[PBE+D3(BJ)] hexagonal sodium antimonide, +1% isotropic strain within the (0001) plane: conduction-band effective mass = 0.07 m_0
[DFT (PBE)] indium(III) antimonide-I, under 2 GPa pressure: V/N = 34.4 Å3/atom [experimental value: InSb (F-43m) at ambient pressure: volume 34.12 Å³/atom (diffraction)]
[DFT (PBE)] LaB6 (space group Pm-3m): V/N = 10.2 Å3/atom [experimental value: volume 10.26 Å³/atom (diffraction)]
[DFT (PBE)] clausthalite (lead(II) selenide): V/N = 30.0 Å3/atom [experimental value: volume 28.67 Å³/atom (298 K, diffraction)]
[DFT (PBEsol)] TaV3 (space group Fm-3m): V/N = 14.2 Å3/atom
[PET-OMat-S (machine-learned potential)] AlSb (space group F-43m), +4.5% biaxial strain in the (001) plane: strain energy per atom = 25.62 meV atom⁻¹, mean in-plane stress (negative in compression) = 2.854 GPa
[hybrid DFT (HSE06)] BAlN2 (space group P-4m2): calculated lowest direct band-gap energy E_dir = 4.401 eV
[DFT-LDA] CuAu-ordered GaSb0.5As0.5: alloy formation enthalpy from the F-43m parent compounds GaSb and GaAs = 31.29 meV atom⁻¹
[DFT (r2SCAN)] ScAl2N3 (space group I-4m2): stiffness matrix element C33 = 260.8 GPa, stiffness matrix element C44 = 84.86 GPa, Poisson's ratio (Hill) = 0.319, vL (polycrystal) = 9.318 km/s, transverse sound velocity vt of the polycrystalline aggregate = 4.806 km/s, θD from elastic constants = 705.6 K
[optB86b-vdW] NbIr (space group P4/mmm): E_f = -0.56 eV atom⁻¹
[DFT (r2SCAN)] NaN3 (space group R-3m), +1% uniaxial strain along [11-20] (remark: doubtful: the cell may not be fully relaxed): calculated VBM–CBM gap = 4.41 eV
[DFT-LDA] antiperovskite Sc3InC: calculated VBM–CBM gap = 0.00 eV
[PET-OMat-S+D3(BJ) (machine-learned potential)] alpha-quartz SiO2 (space group P3121), -0.5% biaxial strain in the (0001) plane: direction-averaged lattice contribution to the thermal conductivity at 300 K = 8.548 W/mK, phonon thermal conductivity κph in the plane normal to c at 300 K = 6.245 W/mK, phonon thermal conductivity along the c-axis at 300 K = 13.15 W/mK, Tr(κL)/3 at 300 K with zero isotopic mass variance = 8.571 W/mK [experimental value: unstrained SiO2 (P3121): thermal conductivity 6.4 W/(m K) (in the basal plane, 295 K, beam-offset square-pulsed source thermoreflectance); unstrained SiO2 (quartz, P3121): thermal conductivity 7.6 W/(m K) (293 K), thermal conductivity 10 W/(m K) (single crystal, along c, 300 K)]
[PW91] NiAs-type magnesium selenide: calculated VBM–CBM gap = 2.46 eV [experimental value: MgSe (zinc blende, F-43m): band gap 4.05 eV (300 K)]
[PET-OMAD-S (machine-learned potential)] L11 silver antimony telluride: G_VRH = 21.59 GPa, E_Hill = 57.13 GPa, stiffness matrix element C11 = 84.67 GPa, stiffness matrix element C12 = 37.31 GPa, stiffness matrix element C13 = 43.45 GPa, stiffness matrix element C33 = 67.22 GPa
[rSCAN] sphalerite zinc telluride, -1% isotropic strain within the (110) plane: calculated VBM–CBM gap = 1.83 eV [experimental value: unstrained ZnTe (cubic, F-43m): band gap 2.25 eV (300 K)]
[SevenNet-0+D3(BJ) (machine-learned potential)] rocksalt magnesia, -1.2% isotropic strain within the (111) plane: V/N = 9.1 Å3/atom [experimental value: unstrained MgO (Fm-3m): volume 9.34 Å³/atom (diffraction)]
[DFT (PBEsol)] cubic diamond (carbon), under 10 GPa pressure (remark: without LO-TO splitting): highest optical phonon frequency at Γ = 1337 cm-1 [experimental value: C (diamond, Fd-3m) at ambient pressure: highest zone-centre phonon 1332 cm⁻¹ (single crystal, T2g, Raman)]
[PET-OMat-S (machine-learned potential)] O3-NaRhO2: V/N = 11.1 Å3/atom [experimental value: volume 10.75 Å³/atom (diffraction)]
[DFT (PBEsol)] AgAl (space group P3m1): unit-cell parameter a = 2.921 Å, unit-cell edge length c = 8.834 Å, crystallographic density Dx = 6.859 g/cm³, avg. NN distance rNN = 2.723 Å
[DFT-LDA] L10 PdZn (space group P4/mmm): density of electronic states g(E) within roughly 0.2 eV on either side of the Fermi level = 0.207 states/eV per atom, average Fermi velocity = 11.13 10⁵ m/s, G_VRH = 61.13 GPa, E_Hill = 165.7 GPa, stiffness matrix element C11 = 274.4 GPa, stiffness matrix element C12 = 125.0 GPa
[GFN1-xTB (tight binding)] copper mercury iodide (space group P-42m): V/N = 34.0 Å3/atom [experimental value: volume 32.40 Å³/atom (diffraction)]
[DFT (PBEsol)] LaAl2Ge2 (space group P-3m1), -1% uniaxial strain along [0001]: average transverse strain = 0.357 %
[DFT (PBEsol)] KLiTe (space group P4/nmm): unit-cell parameter a = 4.767 Å, unit-cell edge length c = 7.630 Å, crystallographic density Dx = 3.325 g/cm³, avg. NN distance rNN = 3.051 Å [experimental value: a = 4.839 Å (Guinier X-ray powder diffraction)]